Simulation summary

MoSSe in P-3m1, sheet, 2 layers by PBE0@PBE -> computed smallest direct gap 2.814 eV
Ba3 Ga1 N3, slab cut parallel to the (0001) plane, about 8 Å thick (on the ordered crystal's own axes), with In for the outermost Ga by HSE06 hybrid DFT -> computed smallest direct gap 1.618 eV
InGa2Al2As5 in Cm by HSE06@PBE -> computed smallest direct gap 1.193 eV
Al1 Ga1 In1 P3 in Cm, no. 8, (010) face, 5.9 Å film by r2SCAN meta-GGA -> computed smallest direct gap 1.113 eV
antimony selenide in Pnma, no. 62, nanosheet, 1 layer by PBE0@PBE -> computed smallest direct gap 1.988 eV; vs observed: bulk Sb2Se3 (Pnma): smallest direct gap 1.22 eV
Al1 In2 P2 Sb1 in Imm2, no. 44, (100) face, 10.5 Å film by PBE0@PBE -> computed smallest direct gap 2.294 eV
In3Ga3Se4Te2 in Cm, sheet, 2 layers by HSE06@PBE -> computed smallest direct gap 1.735 eV
HfSn3S8 in P-3m1, sheet, 3 layers by r2SCAN+rVV10 -> computed smallest direct gap 1.289 eV
As1 Mg2 Na2 Sb1 in Pmma, no. 51, (110) face, 9.0 Å film by GGA-PBE -> computed smallest direct gap 0.911 eV
Au2O3 in Fdd2, (010) surface, 12.8 Å film by HSE06@PBE (remark: doubtful: the step to a band edge, which was taken from another method's bands, may not hold here) -> computed smallest direct gap 1.184 eV
ScAlPAs in Pmn21, (100) surface, 6.1 Å film by HSEsol -> computed smallest direct gap 1.496 eV
wurtzite zinc sulfide, (101̄0) face, 6.6 Å film by HSE06@PBE -> computed smallest direct gap 3.584 eV; vs observed: bulk ZnS (2H, P63mc): band gap 3.91 eV (2 K, gap at Gamma)
As1 Ga1 I1 Li1 in R3m, no. 160 by HSE06@PBE -> computed smallest direct gap 1.238 eV
o-hafnium oxide in Pca2₁, no. 29, (100) face, 10.4 Å film by r2SCAN meta-GGA -> computed smallest direct gap 4.669 eV; vs observed: bulk HfO2 (monoclinic, P21/c): smallest direct gap 5.61 eV (powder, 300 K, diffuse reflectance)
AlInO3 in P63/mmc, (10-10) surface, 11.3 Å film by PBE0@PBE -> computed smallest direct gap 3.763 eV
indium monotelluride in R3m, no. 160 by HSE06@PBE -> computed smallest direct gap 0.673 eV; vs observed: InTe (tetragonal TlSe-type, I4/mcm): band gap 0.4 eV (77 K, scanning tunnelling spectroscopy)
PbSnSeTe in R3m, (11-20) surface, 8.8 Å film by GGA-PBE -> computed smallest direct gap 0.815 eV
Na2Bi2S3Te in Cm by RPBE -> computed smallest direct gap 1.353 eV
ordered Ga₀.₅Sc₀.₅N in R3m, no. 160, (112̄0) face, 9.9 Å film by HSE06 hybrid DFT -> computed smallest direct gap 2.824 eV
beta-TaNO in P21/c, (010) surface, 5.1 Å film by r2SCAN+D3(BJ)-ATM -> computed smallest direct gap 0.964 eV; vs observed: bulk TaNO (P21/c): smallest direct gap 2.67 eV (powder, optical)
2H-tungsten disulfide by r2SCAN meta-GGA -> computed smallest direct gap 1.930 eV; vs observed: smallest direct gap 1.97 eV (spectroscopic ellipsometry)
CsCl-type cesium iodide, (110) face, 16.5 Å film by r2SCAN meta-GGA -> computed smallest direct gap 4.060 eV; vs observed: bulk CsI (Pm-3m): band gap 6.2 eV
LiZnPS4 in I-4, (100) surface, 5.7 Å film by GGA-PBEsol -> computed smallest direct gap 2.784 eV
chalcopyrite silver gallium selenide, (110) face, 4.3 Å film by HSE06@PBE -> computed smallest direct gap 3.298 eV; vs observed: bulk AgGaSe2 (chalcopyrite, I-42d): band gap 1.83 eV (300 K)